crystal, symmetry, case, method, atomic volume [Å^3/atom], experimental value
K3InF6, R-3, -, DFT (r2SCAN), 18, K3InF6 (Fd-3): volume = 17.36 Å³/atom (diffraction)
IrI2Cl, C2/m, -, r²SCAN+rVV10, 30, -
NaPdSi, P4/nmm, -, DFT (r2SCAN), 20, -
SrTl, Pm-3m, -, DFT (LDA), 31, volume = 32.58 Å³/atom (diffraction)
KY(TeO3)2, Pnma, -, DFT (r2SCAN), 18, "volume = 17.39 Å³/atom (298 K, diffraction)"
Li3AgCr2O8, C2, -, DFT (r2SCAN), 12, -
NiSi3P4, P-43m, -, DFT (r2SCAN), 17, NiSi3P4 (I-42m): volume = 17.22 Å³/atom (diffraction)
BaSrCu4As4, P4mm, -, DFT (r2SCAN), 19, -
LaLu2Rh, P4/mmm, -, DFT (r2SCAN), 26, -
LiH2PO4, Fdd2, -, DFT-PBEsol, 9, LiH2PO4 (Pna21): volume = 10.29 Å³/atom (diffraction)
chalcopyrite CuAlS2, I-42d, -, DFT (r2SCAN), 18, volume = 18.38 Å³/atom (diffraction)
Al5SbAs4, Imm2, -, r²SCAN+rVV10, 24, -
Li2PtBi, F-43m, -, r²SCAN+rVV10, 17, -
KNaAl2Te4, I422, -, DFT (r2SCAN), 31, -
Na2BeSiO4, I-4, -, DFT (r2SCAN), 10, Na2BeSiO4 (Pca21): volume = 10.51 Å³/atom (diffraction)
Ra3Au2, R-3m, -, DFT (r2SCAN), 48, -
NaBCl4, I-42m, -, DFT (r2SCAN), 23, -
Tl2Se3Cl2, C2, -, r²SCAN+rVV10, 30, -
Li2HfN2, P-3m1, -, DFT (r2SCAN), 10, -
GaPO4, I-4, -, DFT (r2SCAN), 15, "GaPO4 (P3121): volume = 12.60 Å³/atom (173 K, diffraction)"
Y2TaN3, C2/m, -, DFT (r2SCAN), 13, -
K2MoAs2, R-3, no spin, DFT (r2SCAN), 28, -
Bi2OS2, P4/nmm, -, r²SCAN+rVV10, 22, -
CaIn2O4, Cm, -, hybrid DFT (HSE06), 14, -